Task: estimate the r²SCAN+rVV10 (on a learned potential's structures, which DFT didn't relax again where its forces were small, with any size correction from that potential's own relaxations) result for BaMgS$_{2}$ [Pnma] (ion: Mg, by: vacancy, directions: 1).
Answer: migration barrier for Mg by vacancies along the easiest path 1.67 eV

Task: estimate the r²SCAN+rVV10 result for sinoite (disilicon dinitride oxide).
Answer: shear modulus 101 GPa and Young's modulus 239 GPa
When it is measured, the shear modulus is 100 GPa (ceramic, extrapolated to zero porosity, MgO additive, ultrasonic phase comparison) and the Young's modulus is 216.5 GPa (polycrystal, 100% dense, ultrasonic pulse-echo overlap and resonance).

Task: estimate the r2SCAN result for the (001) surface of keutschite (AgCu$_{2}$AsS$_{4}$) (remark: may be polar).
Answer: surface energy 0.57 J/m2

Task: estimate the r2SCAN result for BaHfWO6 [P-1].
Answer: calculated least direct gap 4.09 eV

Task: estimate the r2SCAN result for CaAg2S2 [I41/amd].
Answer: formation energy -1.01 eV/atom

Task: estimate the r2SCAN result for Ga$_{7}$Ge$_{2}$ [C2/m].
Answer: density 5.80 g/cm³, cohesive energy 3.03 eV/atom and states at Fermi level 0.167 per eV per atom

Q: What does r²SCAN+rVV10 give for ZrOSe [P4/nmm]?
A: The formation energy is -2.67 eV/atom.

Task: estimate the r²SCAN+rVV10 result for Ni$_{4}$Bi$_{2}$S [P2$_{1}$].
Answer: volume 16.2 Å³/atom